Simulation summary

Q: What does evGW0@r2SCAN give for As3SbSe2Te4 (R3m) (remark: doubtful)?
A: The calculated smallest direct gap is 0.358 eV.

Task: estimate the DD-r2SCANH result for BaCa2PSb (P4mm).
Answer: calculated smallest direct gap 2.687 eV

Q: What does hybrid DFT (HSE06) give for lanthanum vanadate (#15) (fixed LaNbO4 cell)?
A: The calculated smallest direct gap is 4.579 eV.

Q: What does hybrid DFT (HSE06) give for HgAg2GeS2Te2 (#42) (remark: doubtful)?
A: The calculated smallest direct gap is 0.611 eV.

Q: What does HISS+SOC give for Cd3BeS4 (#121)?
A: The calculated smallest direct gap is 3.160 eV.

Task: estimate the r2SCAN50 result for Ga2S3 (C2/m).
Answer: calculated smallest direct gap 5.194 eV
Measurements on Ga2S3 (α, monoclinic, Cc) find an optical gap of 3.44 eV.

Task: estimate the HISS result for GaIn2AsSb2 (#115) (under an applied pressure of 4 GPa).
Answer: calculated smallest direct gap 0.903 eV

Q: What does hybrid DFT (HSE06) give for scheelite zirconium germanate (biaxially strained by +4.5% in the (001) plane)?
A: The calculated smallest direct gap is 5.158 eV.

Task: estimate the hybrid DFT (HSE06) result for Al7P2Sb5 (#160) (fixed Ga7P2Sb5 cell).
Answer: calculated smallest direct gap 0.957 eV

Task: estimate the hybrid DFT (HSE06) result for indium tantalate (#12).
Answer: calculated smallest direct gap 5.638 eV

Q: What does DD-r2SCANH give for SnPbBa2Se3S (#6) (ε_[001] = +2%, uniaxial)?
A: The calculated smallest direct gap is 2.136 eV.

Q: What does hybrid DFT (HSE06) give for CdAg2GeS4 (#82)?
A: The calculated smallest direct gap is 1.972 eV.
When CdAg2GeS4 (orthorhombic, Pna2_1, Pna21) is measured, the band gap is 2.32 eV.

Q: What does ωB97X give for AlInP2 (#115) (biaxially strained by +2% in the (001) plane)?
A: The calculated smallest direct gap is 6.790 eV.
When Al0.5In0.5P (alloy, F-43m) is measured, the smallest direct gap is 2.69 eV (film, 5 K).

Task: estimate the r2SCAN+D3(BJ) result for GaBr2I (#12) (under an applied pressure of 1 GPa).
Answer: calculated smallest direct gap 3.175 eV

Task: estimate the hybrid DFT (HSE06) result for Zn3HgCdS5 (#160).
Answer: calculated smallest direct gap 1.888 eV

Q: What does hybrid DFT (HSE06) give for RbK3Na2As2 (P3m1) (-2% uniaxial strain along [11-20])?
A: The calculated smallest direct gap is 0.667 eV, the energy relative to the unstrained cell is 1.267 meV/atom and the uniaxial stress, positive in tension is -0.611 GPa.

Q: What does SCAN0 give for AgSrTeCl (#129)?
A: The calculated smallest direct gap is 3.248 eV.

Q: What does r2SCANh give for CaGe3S4 (Pm) (+2.4% biaxial strain in the (010) plane)?
A: The calculated smallest direct gap is 1.218 eV.

Task: estimate the EV93 result for Ga2MgSiO6 (#146).
Answer: calculated smallest direct gap 4.289 eV

Q: What does hybrid DFT (HSE06) give for AlTlMgSeTe3 (#1)?
A: The calculated smallest direct gap is 1.531 eV.

Q: What does r2SCAN+D4 give for MgNa2SiSe4 (#121)?
A: The calculated smallest direct gap is 2.812 eV.

Task: estimate the evGW0@r2SCAN result for ZnMgO2 (#123).
Answer: calculated smallest direct gap 5.328 eV
In experiments on ZnMgO2 (alloy, P63mc), the band gap is 4.5 eV (film).

Task: estimate the MS0 result for Al2GaScN4 (#99) (under an applied pressure of 2 GPa).
Answer: calculated smallest direct gap 1.367 eV

Task: estimate the hybrid DFT (HSE06) result for SnGa4Sb2Se (#121).
Answer: calculated smallest direct gap 0.558 eV and hole mass (harmonic mean over directions) 0.088 m_e

Task: estimate the DFT (r2SCAN) result for B7P2As3Sb2 (#160).
Answer: calculated smallest direct gap 1.482 eV

Task: estimate the hybrid DFT (HSE06) result for YSF (Pnma) (-1% biaxial strain in the (001) plane).
Answer: calculated smallest direct gap 4.547 eV

Q: What does LMBJ give for MgCaS2 (#166)?
A: The calculated smallest direct gap is 4.625 eV.

Task: estimate the revTPSS result for barium diselenide (#140) (fixed CaSe2 cell).
Answer: calculated smallest direct gap 1.516 eV

Q: What does hybrid DFT (HSE06) give for GaInCu2Se2Te2 (#5)?
A: The calculated smallest direct gap is 0.945 eV.

Task: estimate the WC result for CuRbCl2 (#129).
Answer: calculated smallest direct gap 1.547 eV

Task: estimate the DFT (PBEsol) result for RuYKH6 (#216).
Answer: calculated smallest direct gap 2.298 eV

Task: estimate the GW (G0W0 from r2SCAN) result for SnCuYSe2S (#9) (+2.4% biaxial strain parallel to (100), zero out-of-plane strain).
Answer: calculated smallest direct gap 1.943 eV